Computed values

Calculations on the (100) surface of WMo6 (C2/m) (9.0 Å film) with r2SCAN meta-GGA yield a density of states within about 0.2 eV of the Fermi level of 0.740 states/eV per atom.
With MACE-MPA-0 (machine-learned potential), we obtain for spinel ZnIn₂O₄ a volume of 13.2 Å³ per atom.
In experiments on GeSe (Pnma), the electron affinity is 4.27 eV (ionisation energy less the band gap). With optB88-vdW, we obtain for a two-dimensional crystal of rhombohedral GeSe (N = 2 layers) (remark: doubtful) an electron affinity of 4.53 eV.
With DFT (PBE), we obtain for the (100) surface of Pt2GeSi (Pmn21) (7.3 Å film) a work function of 4.76 eV.
With DFT (PBEsol), we obtain for a neutral cadmium vacancy (site 2 of 2) in monoclinic NiPtCd₂Al₈ (No. 10) (24-atom host supercell) a density of states within about 0.4 eV of the Fermi level of 0.369 states/eV per atom.
As measured, CoSi2 (Fm-3m) has a volume of 12.87 Å³/atom (diffraction). With DFT (PBEsol), we obtain for tetragonal CoSi₂ (No. 123) a volume of 12.3 Å³ per atom.
Calculations on a (100)-oriented tetragonal SrPd₂As₂ surface (No. 139) (6.7 Å thick film) with PBE+rVV10L yield a work function of 3.97 eV.
With r2SCAN meta-GGA, we obtain for a (001)-oriented monoclinic HfVO₄ surface (No. 4) (5.0 Å thick film) a work function of 3.19 eV.
In the lab, bulk LiInO2 (tetragonal, I41/amd) shows a band gap of 4.0 eV (powder, UV-vis diffuse reflectance). Calculations on a (110)-oriented tetragonal LiInO₂ surface (No. 141) (6.1 Å thick film) with HSE06@PBE yield a computed band gap of 3.12 eV.
With HSE06 hybrid DFT, we obtain for a two-dimensional crystal of orthorhombic Ti₂N₂ClBr (No. 25) (N = 3 layers) a computed smallest direct gap of 0.827 eV.
Calculations on anatase HfO₂ (-0.5% biaxial strain in the (001) plane) with DFT (PBEsol) yield a lattice constant a of 3.953 Å and a lattice constant c of 10.53 Å.
With PET-OMat-S (machine-learned potential), we obtain for K4CdAsP (R3m) a bulk modulus of 15 GPa.